DFT results

compound  symmetry  system  experiment  functional  result
alpha-quartz-type ferric phosphate  -  -  volume 13.73 Å³/atom (diffraction)  DFT-r2SCAN  mean atomic volume 14 Å³ per atom
As2Te2Se  R-3m, #166  -  -  r2SCAN, over all directions  me* 0.13 m₀
Zn2Be8Se7S3  P1  -  -  QSGW with the vertex  bandgap Eg (QSGW + vertex) 5.09 eV; minimum vertical gap Eg,dir at the vertex-corrected QSGW level 5.28 eV
Ho2ScIr2Si3  Cmcm, #63  -  -  DFT-r2SCAN  bulk modulus B 136 GPa
ScNi  Pnma, #62  -  ScNi (Pm-3m): formation enthalpy -89.3 kJ/mol (give or take 0.024, by direct synthesis calorimetry)  DFT-r2SCAN  E_form -0.4 eV/atom
Ni2CuSi  I4/mmm  -  -  DFT-PBEsol  E_form -0.4 eV/atom
Be2NiMnAl2O8  P21/m, #11  -  -  r2SCAN+U  E_form -2.7 eV/atom
(11-22)-oriented BaPtBi surface  P-6m2, #187  -  -  DFT-r2SCAN  work function Φ 3.4 eV
Ca3InTe4  Pm-3m, #221  -  -  DFT-PBEsol  E_form -1.3 eV/atom
LaW4B4  P42/n, #86  -  -  DFT-r2SCAN  magnetic moment 0.0 μB/atom
Re3Si4Te3  Im-3m  -  -  r2SCAN+rVV10  E_form 0.1 eV/atom
Pb3HfO8  P-421m, #113  -  -  DFT-r2SCAN  E_form -1.6 eV/atom
BaCu9Al4  R-3m  -  -  DFT-r2SCAN  mass density 6.40 g/cm³; formation energy ΔEcp relative to the most competing phases 68 meV atom⁻¹; cohesive energy of the solid 3.84 eV/atom; density of states at the Fermi energy 0.31 per eV per atom
(131)-oriented Fe2GeB2 surface  Cmmm, #65  -  -  DFT-r2SCAN  surface energy per unit area 0.9 J m-2
Ba2Nb2O7  Cmc21, #36  -  -  DFT-HSE06  calculated electronic band gap 4.1 eV
(111)-oriented CoNi12Ga2Sb surface  I4/mmm, #139  -  -  DFT-r2SCAN  work function Φ 4.8 eV
SrNi4O8  R-3m  -  -  r2SCAN+U+rVV10  maximum local magnetic moment 1.68 Bohr magnetons; net magnetization 0.00 T; FM stabilisation energy against the most favourable competing order -3 meV per magnetic atom
Ti5AlB8  P63/mmc, #194  -  -  DFT-r2SCAN  mean atomic volume 10 Å³ per atom
HgZn3Te4  I-42m, #121  -  -  DFT-r2SCAN  ε∞ (r2SCAN) 8.94
cubic rubidium hexaiodoplatinate  -  -  -  DFT-r2SCAN  magnetic moment 0.0 μB/atom
CsMgHfF7  Cmcm, #63  -  -  r2SCAN+rVV10  mean atomic volume 15 Å³ per atom
Li6Rh4Pt8Ge3Si3  P4/mmm  -  -  r2SCAN+rVV10  mean atomic volume 13 Å³ per atom
(001)-oriented NaBaSnTaO6 surface  P42/mmc, #131  -  -  DFT-r2SCAN  surface energy per unit area 1.2 J m-2
Tl6SiCS7  R3, #146  -  -  r2SCAN+rVV10  magnetic moment 0.0 μB/atom
(331)-oriented Heusler Rh2MnPb surface  -  -  -  DFT-r2SCAN  work function Φ 4.2 eV
La17ZrZn17AlSi18  Pmm2, #25  -  -  DFT-r2SCAN  mass density 5.65 g/cm³; formation energy ΔEcp relative to the most competing phases 27 meV atom⁻¹; cohesive energy of the solid 4.13 eV/atom; density of states at the Fermi energy 0.57 per eV per atom
Ba2BeSiO2N2  Pmna, #53  -  -  G0W0 from r2SCAN  calculated Eg^G₀W₀ 5.04 eV
Cu5InSi2Se8  P1  (01-1) surface  -  DFT-r2SCAN  surface energy per unit area 0.3 J m-2
Zr2Pd2N  P-3m1, #164  -  -  DFT-r2SCAN  G-modulus 46 GPa; E 126 GPa
vanadium dioxyfluoride  P21/c, #14  -  -  r2SCAN+U+rVV10  mean atomic volume 12 Å³ per atom
(114)-oriented V9Mn8Fe2 surface  I4/mmm, #139  -  -  DFT-r2SCAN  surface energy per unit area 2.5 J m-2
Zr3Ta2Zn3C  P63/mcm, #193  -  -  DFT-PBEsol  mean atomic volume 16 Å³ per atom